Computed values

Calculations on ClCuMgN (I-4m2, #119) with r²SCAN yield a density of electronic states g(E) within roughly 0.2 eV on either side of the Fermi level of 0.642 states/eV per atom. With optB88-vdW, we obtain for BrSbTa (P3m1, #156) (remark: doubtful) a density of electronic states g(E) within roughly 0.2 eV on either side of the Fermi level of 0.487 states/eV per atom. Calculations on Pb3CdS2Te2 (P4/mmm) with revTPSS (remark: doubtful) yield a density of electronic states g(E) within roughly 0.2 eV on either side of the Fermi level of 0.100 states/eV per atom. With rev-vdW-DF2, we obtain for rock-salt ZrN (Fm-3m) (+2.25% uniaxial strain along [001]) a density of electronic states g(E) within roughly 0.2 eV on either side of the Fermi level of 0.341 states/eV per atom, a Fermi-surface average of v_F of 9.919 10⁵ m/s, a strain energy E_s of 9.142 meV atom⁻¹ and a uniaxial stress σ (positive in tension) of 10.20 GPa. With GGA-PBE, we obtain for TaWTiN3 (Cm) (+1% uniaxial strain along [010]) (remark: doubtful) a density of electronic states g(E) within roughly 0.2 eV on either side of the Fermi level of 0.097 states/eV per atom. With GGA-PBE, we obtain for AuPt (P-6m2, #187) (+2.25% equibiaxial strain in (0001), other strain components zero) (remark: doubtful) a density of electronic states g(E) within roughly 0.2 eV on either side of the Fermi level of 0.558 states/eV per atom. With RPBE, we obtain for rubidium hexabromoantimonate(IV) (Fm-3m, #225) (-3% biaxial strain parallel to (001)) a density of electronic states g(E) within roughly 0.2 eV on either side of the Fermi level of 0.312 states/eV per atom. Calculations on GeSiTaTi (Pmmm, #47) (uniaxially strained by +2% along [100]) with GGA-PBE yield a density of electronic states g(E) within roughly 0.2 eV on either side of the Fermi level of 0.497 states/eV per atom, a strain energy E_s of 2.884 meV atom⁻¹ and a uniaxial stress σ (positive in tension) of 2.899 GPa. Calculations on H2LiZn (P4/mmm, #123) with GGA-PBEsol yield a density of electronic states g(E) within roughly 0.2 eV on either side of the Fermi level of 0.155 states/eV per atom and a Fermi-surface average of v_F of 9.136 10⁵ m/s. With GGA-PBEsol, we obtain for GdBi (Fm-3m) (+0.8% biaxial strain in the (111) plane) (remark: doubtful: the average over energy may be far from the value at the Fermi level itself, and can even change the other way) a density of electronic states g(E) within roughly 0.2 eV on either side of the Fermi level of 0.198 states/eV per atom, a Fermi-surface average of v_F of 3.935 10⁵ m/s and a spin polarization near the Fermi level of -14.03 %. With GGA-PBEsol, we obtain for HgZrNSb (P3m1) (on the lattice of HgTiNSb) (remark: doubtful) a density of electronic states g(E) within roughly 0.2 eV on either side of the Fermi level of 0.216 states/eV per atom. Calculations on Ge2Ir2NiSi (P3m1, #156) (cell parameters taken from Co2NiGe2Si) with GGA-PBEsol yield a density of electronic states g(E) within roughly 0.2 eV on either side of the Fermi level of 0.246 states/eV per atom. Calculations on AlMn2Ta (Fm-3m, #225) with r²SCAN yield a density of electronic states g(E) within roughly 0.2 eV on either side of the Fermi level of 0.681 states/eV per atom, a Fermi-surface average of v_F of 2.496 10⁵ m/s, a spin polarization near the Fermi level of -99.84 % and a maximum local spin moment of 1.304 μ_B. Calculations on arsenic dioxide (P42/mnm, #136) with r²SCAN yield a density of electronic states g(E) within roughly 0.2 eV on either side of the Fermi level of 0.302 states/eV per atom. With GGA-PBE, we obtain for MoOS (P4/nmm, #129) a density of electronic states g(E) within roughly 0.2 eV on either side of the Fermi level of 0.563 states/eV per atom. With r2SCAN+rVV10, we obtain for S4SnTa (P-6m2, #187) a density of electronic states g(E) within roughly 0.2 eV on either side of the Fermi level of 0.425 states/eV per atom. With revTPSS, we obtain for ordered Sn0.25Si0.625Ge0.125 (P3m1, #156) (uniaxially strained by -0.5% along [11-20]) a density of electronic states g(E) within roughly 0.2 eV on either side of the Fermi level of 0.070 states/eV per atom. Calculations on As4LaSr2Ta (C2/m, #12) with LAK yield a density of electronic states g(E) within roughly 0.2 eV on either side of the Fermi level of 0.129 states/eV per atom. With SCAN, we obtain for gold monosulfide (Fm-3m, #225) a density of electronic states g(E) within roughly 0.2 eV on either side of the Fermi level of 0.429 states/eV per atom, a Fermi-surface average of v_F of 10.77 10⁵ m/s and an energy difference ΔE with respect to the wurtzite phase of -3.33 meV atom⁻¹. Calculations on hexagonal CoMnSi (cell parameters taken from MnCoGe) with GGA-PBEsol yield a density of electronic states g(E) within roughly 0.2 eV on either side of the Fermi level of 0.833 states/eV per atom, a spin polarization near the Fermi level of -16.36 % and a maximum local spin moment of 2.325 μ_B. In the lab, unstrained CoMnSi (Pnma) shows an ordered moment of 2.6 μB (for Mn, at 4.2 K, by neutron diffraction). With GGA-PBE, we obtain for MoSi4Ti2V (Pmm2, #25) a density of electronic states g(E) within roughly 0.2 eV on either side of the Fermi level of 0.597 states/eV per atom. Calculations on RuMoN2 (R-3m) (at 8 GPa) with PBE+SOC yield a density of electronic states g(E) within roughly 0.2 eV on either side of the Fermi level of 0.695 states/eV per atom and a Fermi-surface average of v_F of 4.508 10⁵ m/s. Calculations on Ge2Ni3Pt2Si3 (P3m1, #156) (at 3 gigapascals) with SCAN yield a density of electronic states g(E) within roughly 0.2 eV on either side of the Fermi level of 0.425 states/eV per atom. With DFT-LDA, we obtain for NbReS4 (P-6m2, #187) a density of electronic states g(E) within roughly 0.2 eV on either side of the Fermi level of 0.711 states/eV per atom and a maximum local spin moment of 0.001 μ_B.